MnGaGe in P4/nmm, (100) in-plane biaxial strain of -3.6%, no out-of-plane cell relaxation | r2SCAN | average DOS within approximately ±0.2 eV of the Fermi level 0.476 states/eV per atom | spin polarisation near the Fermi level 13.35 % | largest single-site spin moment (m_max) 2.841 μB | E(ε) − E(0) 23.94 meV atom⁻¹ | average in-plane stress (σxx + σyy)/2 (tensile > 0) -7.434 GPa [measured: unstrained MnGaGe (Cu2Sb type, P4/nmm): ordered moment 1.66 μB (for Mn, M(I) site)]
Bi₂OSe₂ in C2/m | r²SCAN+D3(BJ) | lowest zone-centre optic mode frequency (negative when imaginary) 38.23 cm^-1
Ca₂Au₂AsP in P3m1 | HSE06 (remark: doubtful; without LO-TO splitting) | highest Γ-point phonon frequency 229 cm^-1
Zn₇Se₄S₂Te in Cm | r2SCAN | mean atomic volume 22.5 Å^3/atom
ordered Mg₀.₅Cd₀.₅S in R3m, +1% [0001] uniaxial strain | PET-OMat-S+D3(BJ) (machine-learned potential) | directionally averaged lattice thermal conductivity κL at 300 K 11.28 W/m·K | phonon thermal conductivity perpendicular to the c-axis at 300 K 12.59 W/m·K | c-axis κ_lat at 300 K 8.656 W/m·K | orientation-averaged phonon thermal conductivity at 300 K for isotopically pure material 11.66 W/m·K
SnB₂O₃Cl₂ in P31m | r2SCAN (remark: doubtful) | mh* (harmonic average over directions) 1.205 m_0
YNiSi in P4/nmm | BEEF-vdW | average DOS within approximately ±0.2 eV of the Fermi level 0.917 states/eV per atom
ZrPdAg in P4/nmm | PBEsol | mean atomic volume 17.7 Å^3/atom
HfW₄Se₁₀ in P3̄m1 | rVV10 (remark: without LO-TO splitting) | highest Γ-point phonon frequency 248 cm^-1
Pt₂B in P6₃/mmc | MS-B86bl | mean atomic volume 12.5 Å^3/atom
CsHgBiBr3Cl3 in P1 | MACE-MPA-0 (machine-learned potential) | bulk modulus K 5 GPa
cubic CdS in F4̄3m | r²SCAN50 | calculated VBM–CBM gap 4.59 eV [measured: band gap 2.4 eV (zincblende, 300 K, direct)]
B₆NP₅ in Pmm2 | HSE06 | calculated VBM–CBM gap 1.74 eV
TaSi in I4₁md | HISS | average DOS within approximately ±0.2 eV of the Fermi level 0.608 states/eV per atom | mean Fermi velocity ⟨vF⟩ 3.021 10⁵ m/s
SiP in R3m | r²SCAN+D3(BJ) | calculated direct gap Eg,dir 2.213 eV [measured: SiP (Cmc21): band gap 1.71 eV]
Ti₂ZrAl₅ in I4/mmm | r2SCAN | density 4.027 g/cm^3 | ⟨dNN⟩ 2.763 angstrom | lattice constant a 3.999 angstrom | lattice parameter c 16.60 angstrom | average distance from the Zr site to its 12 nearest neighbors 2.902 angstrom